Computed values

CuPd2Sn in P4/mmm, on the lattice of Pd2AgSn
functional: MACE-MPA-0 (machine-learned potential)
remark: without LO-TO splitting
highest zone-center phonon: 154 cm-1

Ca2GeSiSr2 in P-4m2
functional: HSE06
theoretical band gap: 0.87 eV

CoIrPt4 in Cmmm
functional: LAK
magnetic moment: 0.79 μB/atom

L10 FePt
functional: r²SCAN
formation energy: -0.34 eV/atom
measured: formation enthalpy -45.9 kJ/mol (give or take 0.02)